Simulation summary

According to SevenNet-0 (machine-learned potential), TiNbCrN3 (space group P3m1) has a shear modulus (Hill average) of 49.94 GPa, a Young's modulus (Hill average) of 136.1 GPa, an elastic constant C11 of 285.4 GPa, an elastic constant C12 of 212.2 GPa, an elastic constant C13 of 117.3 GPa and an elastic constant C33 of 158.9 GPa.
According to DFT-PBE, PdPtSbPb (space group P3m1) has a formation energy of -0.34 eV per atom.
At the DFT-PBE level, L10 NiFe (remark: without LO-TO splitting) shows a highest zone-center phonon frequency of 293 cm⁻¹.
At the DFT-PBE level, K3CrF7 (space group P4/mbm) (without spin polarization) shows an energy relative to the ferromagnetic start of 1059 meV per Cr atom.
According to DFT-PBE, Co2RuSi (space group Fm-3m) has a formation energy of -0.04 eV per atom.
According to DFT-PBE, ordered Sc0.6In0.4N (space group I4/mmm) has a lowest optical phonon at the zone centre (negative if imaginary) of 103.2 cm⁻¹.
At the LAK level, CaCdSn2 (space group Amm2) shows a density of states within about 0.2 eV of the Fermi level of 0.365 states/eV per atom and a mean Fermi velocity of 7.092 10⁵ m/s.
At the rVV10 level, Fe2MnPt3Ni2 (space group Pmmm) (remark: not the ground state) shows a net magnetic moment of 1.39 μB per atom.
At the DFT-PBEsol level, Gd2O2Se (space group P-3m1) (+1.5% uniaxial deformation along [0001], cell otherwise fixed) shows a largest spin moment on one atom of 6.785 μB, an energy relative to the unstrained cell of 2.303 meV/atom and a uniaxial stress, positive in tension of 2.777 GPa.
According to PET-OMat-S (machine-learned potential), PdMg3 (space group Pm-3m) has a bulk modulus of 61 GPa.
According to DFT (LDA), NbVO4 (space group P-6m2) has a volume of 10.9 Å³ per atom.
At the PBE+D3 level, CuAu-ordered AlGaAs2 (space group P-4m2) (-1.5% biaxial strain in the (110) plane) shows a volume of 22.9 Å³ per atom.
At the DFT-r2SCAN level, B3V3N8 (space group P-6) ([1-100] axis strained uniaxially by -4.5%) shows a lattice constant c of 2.888 Å, a density of 3.695 g/cm³, a mean distance to the nearest neighbour of 1.621 Å, a shortest distance from V to its first shell of neighbours of 1.736 Å, a longest distance from V to its first shell of neighbours of 1.852 Å and a mean transverse strain of 1.587 %.
When unstrained SiO2 (quartz, P3121) is measured, the band gap is 9.0 eV (approximate). At the DFT (LDA) level, alpha-quartz SiO2 ((0001) in-plane biaxial strain of +2.25%, no out-of-plane cell relaxation) shows a calculated band gap of 5.49 eV.
According to r²SCAN+rVV10, rock-salt GeC (remark: doubtful) has a density of states within about 0.2 eV of the Fermi level of 0.404 states/eV per atom.
According to DFT-PBEsol, ordered CaTi0.5Zr0.5O3 (space group P4/mmm) (remark: doubtful) has a hole mass (harmonic mean over directions) of 1.252 m_e.
According to rigid-ion Morse (force field), ordered Mg0.5Zn0.5O (space group R-3m) ([0001] axis strained uniaxially by -1.2%) has a volume of 9.2 Å³ per atom.
At the DFT-PBE level, ordered Cd0.5Hg0.5Se (space group R3m) shows a density of 6.473 g/cm³, a mean distance to the nearest neighbour of 2.692 Å, a lattice constant a of 4.408 Å, a lattice constant c of 21.54 Å and a mean distance from the Se site to its 4 nearest neighbours of 2.697 Å.
At the DFT-PBE level, tetragonal PbTiO3 (space group P4mm) shows an energy relative to the R3m structure of -23.18 meV/atom.
According to PBE+D3(BJ), HfSn3Se8 (space group P-3m1) (-3.6% biaxial strain parallel to (0001)) has a strain normal to the (0001) plane of 3.156 %.
At the DFT-r2SCAN level, WTiV2O8 (space group Pm) (shear strain of +3.6% between the [010] and [001] directions) shows a calculated band gap of 0.00 eV.
At the DFT-PBE level, PbZrO3 (space group P4mm) (+3.6% biaxial strain in the (100) plane) shows an energy relative to the unstrained cell of 20.38 meV/atom and a mean in-plane stress, positive in tension of 5.314 GPa.
At the DFT-PBE level, In5AlP2As4 (space group Pm) (-0.8% biaxial strain in the (001) plane) shows a lattice constant a of 7.338 Å, a lattice constant b of 4.222 Å, a lattice constant c of 10.49 Å, a density of 4.917 g/cm³, a mean distance to the nearest neighbour of 2.563 Å and a shortest distance from As to its first shell of neighbours of 2.485 Å.
At the MACE-MPA-0 (machine-learned potential) level, CuFePt2F12 (space group P-1) (-2.25% uniaxial strain along [100], other dimensions held) shows an energy relative to the unstrained cell of 1.135 meV/atom and a uniaxial stress, positive in tension of -1.140 GPa.
According to DFT-PBEsol, Cs6OCl4 (space group R-3c) ([0001] axis strained uniaxially by -1%) has an energy relative to the unstrained cell of 0.270 meV/atom and a uniaxial stress, positive in tension of -0.234 GPa.
At the DFT-PBE level, Pt2PdNiSi4 (space group Pm) (-1.2% biaxial strain parallel to (100)) shows a lattice constant a of 5.556 Å, a lattice constant b of 3.501 Å, a lattice constant c of 5.900 Å, a density of 9.660 g/cm³, a mean distance to the nearest neighbour of 2.384 Å and a shortest distance from Si to its first shell of neighbours of 2.356 Å.
According to DFT (LDA), Cs2TlMnF6 (space group Fm-3m) has a calculated band gap of 0.00 eV.
In experiments on LiCl (Fm-3m), the highest zone-centre phonon is 201 cm⁻¹ (film, far-infrared transmission). According to DFT-PBEsol, rock-salt LiCl (remark: without LO-TO splitting) has a highest zone-center phonon frequency of 207 cm⁻¹.
In the lab, BiFeO3 (perovskite) shows a saturation moment per atom of 0.01 μB (in a saturating field, 5 K, weak ferromagnetism of canted antiferromagnet, epitaxial film, SQUID magnetometry). At the vdW-DF-C09 level, super-tetragonal BiFeO3 shows a net magnetic moment of 0.00 μB per atom.
According to DFT-r2SCAN, an ultrathin sheet of GeSe has an ionization potential of 4.31 eV.
According to DFT-PBEsol, HfZrN2 (space group P4/nmm) has a volume of 11.6 Å³ per atom.
At the DFT-r2SCAN level, Ag5CuSn2 (space group Pm) shows a density of states within about 0.2 eV of the Fermi level of 0.246 states/eV per atom.